Simulation summary

- aluminium phosphide (P42/mnm), uniaxial [001] strain of +3%: HSEsol calculated bandgap 2.0 eV [experiment: unstrained AlP (F-43m): band gap = 2.5 eV (0 K)]
- KNa4Br5 (R-3m): PET-MAD-S 1.6 (machine-learned potential) elastic modulus C44 15.31 GPa, Poisson's ratio (Voigt–Reuss–Hill average) 0.254, longitudinal acoustic velocity (polycrystalline average) 3.458 km s⁻¹, shear sound speed (polycrystalline) 1.986 km s⁻¹, Θ_D (elastic) 216.1 K
- NiAsSe (Pmn21): r²SCAN cell length a 3.656 angstrom, lattice constant b 4.834 angstrom, unit cell dimension c 5.812 angstrom, D_calc 6.874 g cm⁻³, ⟨d_NN⟩ 2.385 angstrom [experiment: NiAsSe (jolliffeite, Pa-3): density = 7.1 g/cm³ (calculated from X-ray cell)]
- SrCu2Al (P63/mmc): r²SCAN formation energy per atom -0.3 eV/atom
- InYAgNaI6 (R3), -2% biaxial strain parallel to (0001): HSE06 ε_⊥ (normal to the (0001) plane) 2.284 %
- CuLuGe (P63mc): HISS+SOC atomic volume 18 A^3/atom
- Mo4B2SnGe (P-6m2): GGA-PBEsol lowest optical phonon frequency at Γ (imaginary shown as negative) 91.24 cm⁻¹, phonon-limited basal-plane resistivity at room temperature 22.37 μΩ·cm, 300 K lattice-scattering resistivity along c 56.57 μΩ·cm, e-ph coupling constant 0.453, electron MFP at room temperature 5.287 nm
- Si4GeSn3 (Cm), uniaxial [100] strain of -2%: v2-sregTM D(E) averaged from about 0.2 eV below to about 0.2 eV above E_F 0.026 states/eV per atom
- CaIn2PbBr6 (R3), +3% uniaxial strain along [0001]: SevenNet-0 (machine-learned potential) atomic volume 38 A^3/atom
- HgZn3SSe2Te (Pmm2): r²SCAN mean bond length at the Zn site for 4-fold coordination 2.498 angstrom
- WHfSi (Fmmm): HSE06 formation energy per atom -0.4 eV/atom
- Al2Pt2LaMg (P-3m1): GGA-PBEsol lowest optical phonon frequency at Γ (imaginary shown as negative) 70.20 cm⁻¹, phonon-limited basal-plane resistivity at room temperature 26.93 μΩ·cm, 300 K lattice-scattering resistivity along c 56.80 μΩ·cm, e-ph coupling constant 0.675, electron MFP at room temperature 4.648 nm
- In3NO3 (R-3m): r²SCAN calculated lowest direct band-gap energy E_dir 0.552 eV
- Sb3AlNAs3 (Cm): GGA-PBEsol (remark: without LO-TO splitting) highest optical phonon frequency at Γ 661 cm⁻¹
- CdLu2SiO6 (R-3): r²SCAN (remark: doubtful) hole conductivity effective mass (directional harmonic mean) 2.015 mₑ
- Tl2Sr3As4 (C2/m): HSE06 calculated bandgap 0.0 eV
- zinc-blende GaN (F-43m): TM atomic volume 11 A^3/atom [experiment: GaN (P63mc): volume = 11.52 Å³/atom (diffraction)]
- GaAgCl3Br (P1), under uniaxial strain of +2% in the [100] direction, other dimensions fixed: GGA-PBEsol energy difference ΔE with respect to the unstrained lattice 0.318 meV per atom, uniaxial stress (+ tensile, − compressive) 0.166 GPa
- HfCu2Rb2S4 (C222), uniaxial [001] strain of +3%: HSE06 (remark: doubtful: the k-points may have missed a band edge, or a crossing of bands) calculated bandgap 3.2 eV
- Zn6STe5 (C222): GGA-PBEsol formation energy per atom -0.4 eV/atom
- AlPdTi (P-62m): MACE-MPA-0 (machine-learned potential) (remark: without LO-TO splitting) highest optical phonon frequency at Γ 309 cm⁻¹
- GaSrB2S3O3 (P1): SevenNet-0 (machine-learned potential) (remark: doubtful: it relaxed to a cell whose proportions differ from the given one's by over 8%) shear sound speed (polycrystalline) 2.599 km s⁻¹, Θ_D (elastic) 344.0 K
- ZrCdGa2 (P4/mmm): BEEF-vdW atomic volume 19 A^3/atom
- InCd2LiSe2S2 (Fmm2): HSE06 calculated lowest direct band-gap energy E_dir 2.292 eV